At the DFT-PBEsol level, the (010) surface of ordered In0.4Ga0.6P0.4As0.6 [Imm2] (8.1 Å slab) shows a surface energy γ of 0.7 J m-2.
At the DFT-PBEsol level, the (11-20) surface of Co2PBr [P-6m2] (9.8 Å slab) shows an average DOS within approximately ±0.2 eV of the Fermi level of 0.930 states/eV per atom.
At the MACE-MPA-0 (machine-learned potential) level, LuGaO3 [C2/m] shows a B0 of 132 GPa.
According to optB86b-vdW, the (11-20) surface of CoAg [P-6m2] (9.3 Å slab) (remark: doubtful: it includes the strain energy of another functional's geometry) has a surface energy γ of 1.2 J m-2.
According to DFT-r2SCAN, Ti6VW3Si6 [P312] (remark: doubtful: the average over energy may be far from the value at the Fermi level itself, and can even change the other way) has an average DOS within approximately ±0.4 eV of the Fermi level of 0.620 states/eV per atom.
At the TPSS level, the (11-20) surface of BeCdSSe [R3m] (5.8 Å slab) shows a CBM depth below vacuum of 3.6 eV.
At the DFT-r2SCAN level, the (11-20) surface of In3NP2 [P3m1] (5.9 Å slab) shows a CBM depth below vacuum of 4.4 eV.
At the DFT-PBEsol level, Na substituting for Ti in Ti2ZrN3 [I4/mmm] (1 in 10) shows a ΔE_sub of 2.8 eV.
According to DFT-PBE, neutral carbon on the nitrogen site in HfNbCN [R3m] (supercell of 28 atoms) has an average DOS within approximately ±0.4 eV of the Fermi level of 0.314 states/eV per atom.
According to DFT-r2SCAN, the (100) surface of SrAgSF [P4/nmm] (4.0 Å slab) has a VBM depth below vacuum of 4.8 eV.
At the DFT-PBEsol level, Ge2As2O [Cmc21] shows a CBM effective mass of 0.27 m_e.
According to r2SCAN+D4, the (10-11) surface of SrZn2Sb2 [P-3m1] (13.8 Å slab) (remark: doubtful: it includes the strain energy of another functional's geometry) has a surface energy γ of 0.7 J m-2.
According to DFT-PBE, a neutral vacancy on the nitrogen sublattice (next to 2 Ge and 1 Si) in ordered Ge1.5Si1.5N4 [P-6] (supercell of 28 atoms) has a mean outward displacement of first-shell atoms from the defect site of 0.133 angstrom and a largest displacement of a host atom of 0.812 angstrom.
According to DFT-r2SCAN, LiFeP [P4/nmm] has a lattice parameter a of 3.672 angstrom and a c-axis length of 5.842 angstrom. Experiment gives it a = 3.696 Å (single crystal).
At the DFT-r2SCAN level, a neutral vacancy on the platinum sublattice (next to 7 Ni, 1 Pt and 5 Si) in ordered PtNi3Ge0.5Si1.5 [Pm] (supercell of 24 atoms) (remark: doubtful: the average over energy may be far from the value at the Fermi level itself, and can even change the other way) shows an average DOS within approximately ±0.4 eV of the Fermi level of 0.368 states/eV per atom.
According to RPBE, the (010) surface of β-PtI2 [P21/c] (8.5 Å film) has a CBM depth below vacuum of 4.7 eV.
At the DFT-PBEsol level, the (11-20) surface of hexagonal Y2O3 [P-3m1] (3.6 Å slab) shows a surface energy γ of 1.3 J m-2. When Y2O3 (cubic, Ia-3) is measured, the mean surface energy is 1.66 J/m² (surface enthalpy).
According to DFT-r2SCAN, the (10-10) surface of MgCo2 [P63/mmc] (12.3 Å slab) has a work function φ of 3.7 eV.
At the DFT-PBE level, the (11-20) surface of β-MoB2 [R-3m] (7.5 Å slab) shows a work function φ of 4.8 eV.
At the DFT-PBEsol level, the (110) surface of NaCl-type LiI (6.3 Å slab) shows a CBM depth below vacuum of 2.2 eV. When LiI (Fm-3m) is measured, the electron affinity is 1.4 eV.
According to DFT-PBE, the (110) surface of MnFeB8 [P2/m] (10.0 Å slab) (remark: doubtful) has an average DOS within approximately ±0.2 eV of the Fermi level of 0.249 states/eV per atom.
At the DFT-PBE level, GaAl2Sb3 [P3m1] shows an average volume per atom of 30 Å³/atom.
At the DFT-PBE level, ZrTaC2 [R-3m] (remark: doubtful: it includes the strain energy of another functional's geometry) shows a formation energy per atom of -0.9 eV atom⁻¹.
According to DFT-r2SCAN, the (100) surface of ordered Mg0.5Zn0.5O [Cmmm] (3.9 Å slab) has a surface energy γ of 3.2 J m-2.